| crystal | space group | case | method | result | lab value |
|---|---|---|---|---|---|
| TiSn3S8 | R-3m | (0001) plane strained biaxially by +0.75% | DFT (PBEsol) | a 7.379 Å; c 17.15 Å; crystal density 4.069 g/cm³; ⟨dNN⟩ 2.499 Å; minimum first-shell coordination distance d_min of Sn 2.571 Å; longest Sn bond length in the first coordination shell 2.575 Å | - |
| ordered Ge0.5Si2.5N4 | I-4 | (001) plane strained biaxially by +2% | DFT (PBEsol) | a 6.632 Å; c 6.405 Å; crystal density 3.833 g/cm³; ⟨dNN⟩ 1.761 Å; minimum first-shell coordination distance d_min of Ge 1.844 Å; longest Ge bond length in the first coordination shell 1.844 Å | - |
| LaScO3 | P3m1 | - | DFT (PBE) | a 3.711 Å; c 5.945 Å; crystal density 5.431 g/cm³; ⟨dNN⟩ 2.197 Å | LaScO3 (perovskite, Pnma): density 5.786 g/cm³ (from unit-cell volume) |
| W2Ni3Si | P63/mmc | - | DFT (PBE) | a 4.751 Å; c 7.545 Å; crystal density 12.88 g/cm³; ⟨dNN⟩ 2.469 Å; minimum first-shell coordination distance d_min of Si 2.345 Å; longest Si bond length in the first coordination shell 2.345 Å | - |
| hcp Ir | P63/mmc | -3% biaxial strain in the (0001) plane | DFT (PBE) | a 2.667 Å; c 4.569 Å; crystal density 22.69 g/cm³; ⟨dNN⟩ 2.667 Å; minimum first-shell coordination distance d_min of Ir 2.667 Å; longest Ir bond length in the first coordination shell 2.755 Å | unstrained Ir (Fm-3m): density 22.4 g/cm³ (from specific gravity) |
| MgAg2In | Fm-3m | -4.5% [111] uniaxial strain | DFT (PBE) | a 6.711 Å; crystal density 7.813 g/cm³; ⟨dNN⟩ 2.791 Å; minimum first-shell coordination distance d_min of Ag 2.783 Å; longest Ag bond length in the first coordination shell 2.946 Å; average lateral strain 0.911 % | - |
| KBiMnO4 | Pna21 | - | PBE+U | a 9.250 Å; lattice parameter b 9.393 Å; c 6.023 Å | - |
| WMoS2Se2 | P3m1 | +4.5% biaxial strain in the (0001) plane | PBE+D3(BJ) | a 3.358 Å; c 12.21 Å; crystal density 6.986 g/cm³; ⟨dNN⟩ 2.481 Å; minimum first-shell coordination distance d_min of Se 2.555 Å; longest Se bond length in the first coordination shell 2.560 Å | - |
| Ni3AuCu2Sn2 | Pm | +1.2% biaxial strain in the (001) plane | DFT (PBEsol) | a 5.419 Å; lattice parameter b 4.366 Å; c 5.356 Å; crystal density 10.94 g/cm³; ⟨dNN⟩ 2.585 Å; minimum first-shell coordination distance d_min of Cu 2.512 Å | - |
| Ag4FeO3 | Cc | - | PBE+U | a 11.34 Å; lattice parameter b 5.306 Å; c 8.745 Å; β (conventional cell) 112.8 ° | - |
| orthorhombic NaTaO3 | Pnma | at 2 GPa | DFT (PBEsol) | a 5.507 Å; lattice parameter b 7.750 Å; c 5.438 Å; crystal density 7.210 g/cm³; ⟨dNN⟩ 2.056 Å; minimum first-shell coordination distance d_min of Na 2.368 Å | NaTaO3 (Pnma): a = 5.494, b = 7.751, c = 5.513 Å (diffraction, on the paper's own axes); NaTaO3 (perovskite type, Pnma) at ambient pressure: density 7.119 g/cm³ (X-ray cell volume) |
| ordered Hf0.5Ti0.5Si | Cmmm | at 10 gigapascals | DFT (PBEsol) | a 3.675 Å; lattice parameter b 4.242 Å; c 7.490 Å; crystal density 8.037 g/cm³; ⟨dNN⟩ 2.590 Å; minimum first-shell coordination distance d_min of Si 2.555 Å | - |
| TaWS2Se2 | P3m1 | at 2 gigapascals | PBE+D3(BJ) | a 3.268 Å; c 12.10 Å; crystal density 8.708 g/cm³; ⟨dNN⟩ 2.472 Å; minimum first-shell coordination distance d_min of Se 2.539 Å; longest Se bond length in the first coordination shell 2.572 Å | - |
| TaWMo6 | Pm | (001) plane strained biaxially by +0.5% | DFT (PBEsol) | a 2.746 Å; lattice parameter b 4.481 Å; c 10.27 Å; crystal density 12.40 g/cm³; ⟨dNN⟩ 2.692 Å; minimum first-shell coordination distance d_min of Ta 2.745 Å | - |
| Ga2AlNSb2 | I-4m2 | (110) plane strained biaxially by -1% | DFT (PBE) | a 3.983 Å; c 17.21 Å; crystal density 5.160 g/cm³; ⟨dNN⟩ 2.393 Å; minimum first-shell coordination distance d_min of Sb 2.611 Å; longest Sb bond length in the first coordination shell 2.642 Å | - |
| NiAs-type MoN | - | (0001) plane strained biaxially by +2% | DFT (PBEsol) | a 2.886 Å; c 5.586 Å; crystal density 9.063 g/cm³; ⟨dNN⟩ 2.174 Å; minimum first-shell coordination distance d_min of N 2.174 Å; longest N bond length in the first coordination shell 2.174 Å | unstrained MoN (hexagonal): density 9.18 g/cm³ (theoretical (full) density) |
| chalcopyrite AgInSe2 | I-42d | - | DFT (PBEsol) | a 6.062 Å; c 11.88 Å; crystal density 5.791 g/cm³; ⟨dNN⟩ 2.607 Å; minimum first-shell coordination distance d_min of Ag 2.606 Å; longest Ag bond length in the first coordination shell 2.606 Å | a = 6.102, c = 11.69 Å (chalcopyrite, 298 K), density 5.82 g/cm³ (chalcopyrite, 298 K) |
| HoNiSn4 | Cmmm | - | DFT (PBE) | a 4.406 Å; lattice parameter b 28.57 Å; c 4.483 Å | - |
| macedonite (PbTiO3) | - | -0.5% [001] uniaxial strain | DFT (PBEsol) | a 3.880 Å; c 4.185 Å; crystal density 7.990 g/cm³; ⟨dNN⟩ 1.998 Å; minimum first-shell coordination distance d_min of Pb 2.499 Å; longest Pb bond length in the first coordination shell 2.786 Å | unstrained PbTiO3 (macedonite, tetragonal perovskite, P4mm): density 7.82 g/cm³; unstrained PbTiO3 (tetragonal, P4mm): a = 3.902, c = 4.147 Å |
| CaCdF4 | R-3m | - | DFT (PBE) | a 3.888 Å; c 19.12 Å; crystal density 4.548 g/cm³; ⟨dNN⟩ 2.382 Å; minimum first-shell coordination distance d_min of F 2.382 Å; longest F bond length in the first coordination shell 2.389 Å | - |
| Li6CSe | P-6m2 | at 12 GPa | DFT (PBEsol) | a 3.789 Å; crystal density 2.616 g/cm³; ⟨dNN⟩ 2.052 Å; minimum first-shell coordination distance d_min of Li 1.955 Å; longest Li bond length in the first coordination shell 2.396 Å; (V − V0)/V0 -19.02 % | - |
| Mg4As2Se | P4/mmm | - | DFT (PBEsol) | a 5.438 Å; c 5.348 Å; crystal density 3.423 g/cm³; ⟨dNN⟩ 2.681 Å | - |
| BiTaSe4 | - | freestanding sheet | DFT (PBE) | a 3.638 Å; lattice parameter b 6.869 Å; ⟨dNN⟩ 2.639 Å; vertical height h between the lowest and highest atoms 3.469 Å; minimum first-shell coordination distance d_min of Ta 2.506 Å; longest Ta bond length in the first coordination shell 2.675 Å | - |
| InGa3Al2N6 | Cm | (001) plane strained biaxially by -1.5% | DFT-LDA | a 11.59 Å; lattice parameter b 3.136 Å; c 7.667 Å; crystal density 5.702 g/cm³; ⟨dNN⟩ 1.903 Å; minimum first-shell coordination distance d_min of In 2.073 Å | - |